Simulation summary

[PBE] cubic BiTi₆Sb (Pm3̄): computed energy band gap = 0.00 eV
[r2SCAN] Zr2Rh (Fd-3m): computed energy band gap = 0.00 eV [observed: Zr2Rh (I4/mcm): band gap 0 eV (a metal, no gap)]
[GW (G0W0 from r2SCAN)] K2PtS2 (Immm): computed energy band gap = 2.77 eV
[HSE06] trigonal Bi₂Sr₂Te₅ (P3̄m1): computed energy band gap = 1.08 eV
[HSE06] Hg3F2 (Cmce): computed energy band gap = 1.53 eV
[HSE06] Au2SiS4 (C2/m): computed energy band gap = 1.35 eV
[r2SCAN] TaCoSi (Pnma): computed energy band gap = 0.00 eV
[DD-RSH-CAM with spin-orbit coupling] matlockite-type PbBrF: computed energy band gap = 3.87 eV
[HSE06] hexagonal VTl₃O₄ (P6₃mc): computed energy band gap = 2.75 eV
[r2SCAN+rVV10] wurtzite LiI: computed energy band gap = 5.03 eV [observed: LiI (P63mc): optical gap 6.12 eV (film, exciton spectrum)]
[HSE06] triclinic HfMoO₇Te (P1̄): computed energy band gap = 4.86 eV
[HSE06] monoclinic Cu₅LuS₄ (P2₁/m): computed energy band gap = 1.05 eV
[r2SCAN] hexagonal WVC₂ (P6₃/mmc): computed energy band gap = 0.00 eV
[r2SCAN0] tetragonal KBF₄ (I4₁/a): computed energy band gap = 11.79 eV
[HSE06] KAgSe (P63/mmc): computed energy band gap = 1.13 eV
[r2SCAN+rVV10] rhombohedral Cu₃TlS₈ (R3̄): computed energy band gap = 0.00 eV